Q: What does r²SCAN give for Heusler HfCo2Ga (uniaxial strain ε = -1% along [111])?
A: The cell parameter a is 5.978 Å, the mass per unit volume is 11.38 g/cm³, the mean nearest-neighbour distance is 2.563 Å, the smallest first-neighbour distance of cobalt is 2.560 Å, the longest Co bond length in the first coordination shell is 2.598 Å and the average lateral strain is 0.262 %.
Experiment gives unstrained HfCo2Ga (Fm-3m) a = 6.032 Å.

Task: estimate the optB88-vdW result for CuInGeS4 (space group I-4, tetragonal).
Answer: E_form -0.60 eV/atom